Calculated properties

* Sc2TaNbO8 (P2), P2 order with 50% unlike pairs: DFT (PBEsol) calculated band gap Eg 2.9 eV
* trigonal Ge₅Sn₃ (P3m1): MS2 calculated band gap Eg 0.0 eV
* cubic F₂Pb (Fm-3m), under biaxial strain of -1.5% in the (111) plane: DFT (PBEsol) calculated band gap Eg 4.3 eV; vs observed: unstrained F2Pb (CaF2 type, Fm-3m): band gap = 5.0 eV (approximate)
* CaHf2W2S6 (P4/mmm), at 15 GPa: PW91 calculated band gap Eg 0.0 eV
* rhombohedral Al₂AsP (R3m): revPBE calculated band gap Eg 1.5 eV
* rhombohedral GeS (R3m): rev-vdW-DF2 calculated band gap Eg 0.4 eV; vs observed: GeS (B16, Pnma): band gap = 1.77 eV
* trigonal Hf₂InS₃ (P-3m1): r2SCAN meta-GGA calculated band gap Eg 0.0 eV
* La2FeCoO6 (P-1), +4.5% uniaxial strain along [100], other dimensions held: DFT (PBEsol) (remark: doubtful: the gap is so narrow that the bands may be crossed or inverted) calculated band gap Eg 0.1 eV
* Mn2OS (R-3m), spins alternating (10-11) planes: LDA (VWN) calculated band gap Eg 0.4 eV
* FeSi-type RuSi, at 3 gigapascals: PBEsol0 (remark: doubtful: the step to a band edge, which was taken from another method's bands, may not hold here) calculated band gap Eg 1.4 eV; vs observed: RuSi (P213) at ambient pressure: band gap = 0.31 eV (activated resistivity)
* Al6N3P2As (P3m1), on the lattice of Ga6N3P2As: HSE06 hybrid DFT calculated band gap Eg 0.0 eV
* monoclinic NbO₁₀Sb₂Ta (Pm), under biaxial strain of +2.4% in the (001) plane: HSE06@PBE calculated band gap Eg 2.1 eV
* monoclinic CdS₄Zn₃ (Pm): HSE06 hybrid DFT calculated band gap Eg 3.0 eV; vs observed: Cd0.25Zn0.75S (alloy, P63mc): band gap = 3.2 eV (film, optical absorption)
* monoclinic HgPb₆Se₈Zn (P2/m): HSE06@PBE calculated band gap Eg 1.2 eV
* Cs2PdAs2 (Cmcm): r2SCAN meta-GGA calculated band gap Eg 1.1 eV
* HfSe2 (Pa-3): LDA+SOC calculated band gap Eg 0.0 eV; vs observed: HfSe2 (phase not stated): band gap = 1.13 eV (indirect, bulk)